Formula; Space group; Theory; Result; experimental value
epsilon-Bi2O3; Pccn; SevenNet-0+D3(BJ) (machine-learned potential); mean atomic volume 17.2 Å³ per atom; volume 17.62 Å³/atom (293 K, diffraction)
B1 yttrium nitride; -; PW91; theoretical minimum direct band gap 0.612 eV; smallest direct gap 1.45 eV (powder, optical absorption edge)